DFT results

vdW-DF2 predicts that monoclinic CdHgCl2Br2 (space group P21/m) has a computed electronic band gap of 2.19 eV.

DFT (PBE) predicts that SiSn (space group R3m) has a formation enthalpy of 0.18 eV/atom.

SevenNet-l3i5 (machine-learned potential) predicts that tetragonal NaLaIrO4 (space group I4mm) has an elastic tensor component C44 of 27.21 GPa.

r2SCAN+D3(BJ) predicts that 3R-WS2 (space group R3m) has a static ε_r of 10.8.

DFT (r2SCAN) gives chalcopyrite copper gallium sulfide (+1.2% (100) biaxial strain) a c-axis length of 10.64 angstrom, a ρ of 4.365 g/cm3, a mean nearest-neighbour distance of 2.301 angstrom, a minimum first-shell distance around S of 2.301 angstrom, a longest center-to-vertex distance in the S coordination polyhedron of 2.304 angstrom and a (100) out-of-plane strain of -1.417 %. Experiment gives unstrained CuGaS2 (chalcopyrite, I-42d) a = 5.35, c = 10.46 Å (298 K) and a density of 4.35 g/cm³.

GW (G₀W₀@PBEsol) gives cubic CsPbBr3 (space group Pm-3m) a computed electronic band gap of 2.76 eV.

DFT (PBEsol) gives TeTiO4 (space group Cmmm) a ρ of 5.439 g/cm3, a mean nearest-neighbour distance of 1.999 angstrom, a cell parameter a of 6.806 angstrom, a length of lattice vector b of 6.819 angstrom, a c-axis length of 3.151 angstrom and an average of the 6 shortest interatomic distances from the Ti site of 1.984 angstrom.

DFT (PBEsol) predicts that InGaAlP3 (space group Imm2) (remark: doubtful) has an average electron effective mass of 0.17 m₀.

HSE06@PBE gives orthorhombic antimony selenide (space group Pnma) (+3% [010] uniaxial strain) a computed minimum vertical band gap of 1.150 eV. Measurements on unstrained Sb2Se3 (orthorhombic, Pnma) find a smallest direct gap of 1.17 eV (298 K).

DFT (PBE) gives tetragonal CuMnAs (+3% equibiaxial strain in (001), other strain components zero) a largest atomic spin magnetic moment of 3.632 μ_B, an elastic strain energy of 11.90 meV per atom and a mean in-plane stress σ_∥ (positive = tensile) of 4.369 GPa. Measurements on CuMnAs (tetragonal Cu2Sb type, P4/nmm) find an ordered moment of 3.6 μB (film, for Mn, 300 K, neutron diffraction).

DFT (PBEsol) predicts that B-Ta2O5 (space group C2/c) (-1.2% biaxial strain in the (001) plane) has an elastic strain energy of 3.265 meV per atom and a mean in-plane stress σ_∥ (positive = tensile) of -3.351 GPa.

PET-OMAD-S+D3(BJ) (machine-learned potential) predicts that rhombohedral ZrSi3O8 (space group R3m) (1.5 GPa) has a mean atomic volume of 19.6 Å³ per atom.

GFN1-xTB (tight binding) predicts that Mo2Si5C7 (space group R3m) (+3% biaxial strain in the (0001) plane) has a DOS near E_F (about ±0.4 eV) of 0.286 states/eV per atom.

hybrid DFT (HSE06) gives tetragonal ordered Mg0.5Cd0.5Se (space group I-42d) a computed electronic band gap of 2.59 eV.

DFT (PBEsol) gives PbSi5C6 (space group P3m1) a modulus of rigidity (Hill average) of 139.4 GPa, a polycrystalline Young's modulus (Hill) of 336.6 GPa, an elastic tensor component C11 of 389.3 GPa, an elastic tensor component C12 of 112.0 GPa, an elastic tensor component C13 of 61.65 GPa and an elastic tensor component C33 of 476.2 GPa.

PW91 gives an isolated sheet of molybdenum disulfide (remark: without LO-TO splitting) a top zone-centre optical mode of 456 cm^-1.

PET-OMat-S (machine-learned potential) predicts that rhombohedral HgMnSSe (space group R3m) has a formation enthalpy of -0.41 eV/atom.

Stillinger-Weber (force field) gives trigonal ordered Cd0.75Hg0.25S (space group P3m1) (-1% [11-20] uniaxial strain) an elastic strain energy of 0.748 meV per atom and a σ (uniaxial, tension positive) of -0.967 GPa.

DFT (LDA) predicts that CoAgCu2 (space group Pmm2) has a magnetic moment per atom of 0.36 μB per atom.

DFT (r2SCAN) predicts that Pb3Hg2Se5 (space group C2/m) has a formation enthalpy of -0.43 eV/atom.

DFT (LDA) predicts that Sn2GeSi (space group Pmm2) has a mean atomic volume of 26.4 Å³ per atom.

PBE+U gives KMnInF6 (space group Imma) a cell parameter a of 7.621 angstrom, a length of lattice vector b of 7.971 angstrom and a c-axis length of 11.27 angstrom.

DFT (PBE) predicts that monoclinic Li2AsPS6 (space group Cm) (+2% (100) biaxial strain) has a mean atomic volume of 23.3 Å³ per atom.

LAK gives B1 zirconium nitride an elastic tensor component C44 of 123.6 GPa, a ν_H of 0.247, a v_L (polycrystal) of 8.015 km s⁻¹, a transverse elastic wave velocity in the polycrystal of 4.643 km s⁻¹ and a Debye temperature from elastic wave velocities of 663.4 K. Experimentally, ZrN (Fm-3m) has a C44 of 138 GPa (295 K, neutron scattering), a Poisson's ratio of 0.25 and a Debye temperature of 515 K (B1, calorimetric, computed per mole of metal atoms, not per mole of all atoms, low-temperature specific heat).

DFT (PBE) gives orthorhombic TiWO5 (space group Pmn21) (+1.2% (001) biaxial strain) a computed minimum vertical band gap of 1.859 eV.

MEAM (force field) predicts that trigonal MnFe2Ni9 (space group P-3m1) (-0.75% [1-100] uniaxial strain) has an elastic strain energy of 0.448 meV per atom and a σ (uniaxial, tension positive) of -1.706 GPa.

hybrid DFT (HSE06) predicts that monoclinic VFeP2S6 (space group C2) has a largest atomic spin magnetic moment of 3.460 μ_B.

PET-OMat-S (machine-learned potential) predicts that zinc-blende indium antimonide (+2% equibiaxial strain in (111), other strain components zero) has an elastic strain energy of 7.228 meV per atom and a mean in-plane stress σ_∥ (positive = tensile) of 1.540 GPa.

PET-MAD-S 1.6 (machine-learned potential) predicts that monoclinic Ga2AlAs2Sb (space group Cm) (remark: without LO-TO splitting) has a top zone-centre optical mode of 365 cm^-1.

DFT (PBE) predicts that trigonal Sn2GeS3 (space group P-3m1) has a lowest optical phonon frequency at Γ (imaginary shown as negative) of -84.41 cm^-1.

DFT (r2SCAN) predicts that trigonal ordered Sc0.5In0.5N (space group P3m1) has a computed minimum vertical band gap of 1.441 eV.

DFT (PBEsol) gives tetragonal AuAg2 (space group I4/mmm) a ρ of 13.56 g/cm3, a mean nearest-neighbour distance of 2.806 angstrom, a cell parameter a of 3.367 angstrom, a c-axis length of 8.916 angstrom and an average of the 14 shortest interatomic distances from the Ag site of 2.990 angstrom.